* CaGa2S4 (Cccm): r2SCAN (remark: without LO-TO splitting) highest-frequency Γ mode without LO–TO splitting 414 cm⁻¹
* HfN6Nb2Zr3 (P-6m2): PBEsol (remark: without LO-TO splitting) highest-frequency Γ mode without LO–TO splitting 656 cm⁻¹
* Cs3F2Br (P-3m1), -4.5% biaxial strain in the (10-10) plane, other dimensions held: r2SCAN (remark: without LO-TO splitting) highest-frequency Γ mode without LO–TO splitting 220 cm⁻¹
* L12 MnNi3, -2% uniaxial strain along [001]: PBEsol (remark: without LO-TO splitting) highest-frequency Γ mode without LO–TO splitting 308 cm⁻¹
* CuGa2Zr (P4/nmm): r2SCAN (remark: without LO-TO splitting) highest-frequency Γ mode without LO–TO splitting 253 cm⁻¹
* BaRaCaTeO6 (F-43m): r2SCAN (remark: without LO-TO splitting) highest-frequency Γ mode without LO–TO splitting 728 cm⁻¹
* Al2InNSb2 (Imm2): PET-MAD-S 1.6 (machine-learned potential) (remark: without LO-TO splitting) highest-frequency Γ mode without LO–TO splitting 723 cm⁻¹
* Ru3Ni3Ge2Si (P-62m): PBEsol (remark: without LO-TO splitting) highest-frequency Γ mode without LO–TO splitting 417 cm⁻¹
* BrK3O4 (I4/mmm): PBEsol (remark: without LO-TO splitting) highest-frequency Γ mode without LO–TO splitting 1205 cm⁻¹
* ILi (P-3m1), +1% uniaxial strain along [1-100]: rVV10 (remark: without LO-TO splitting) highest-frequency Γ mode without LO–TO splitting 289 cm⁻¹; vs measured: ILi (Fm-3m): highest zone-centre phonon = 144 cm⁻¹ (film, far-infrared transmission)
* beta-F2Kr: rVV10 (remark: without LO-TO splitting) highest-frequency Γ mode without LO–TO splitting 495 cm⁻¹
* SeTe5Zr3 (R3), on the lattice of Pt3Te5Se: rVV10 (remark: without LO-TO splitting) highest-frequency Γ mode without LO–TO splitting 224 cm⁻¹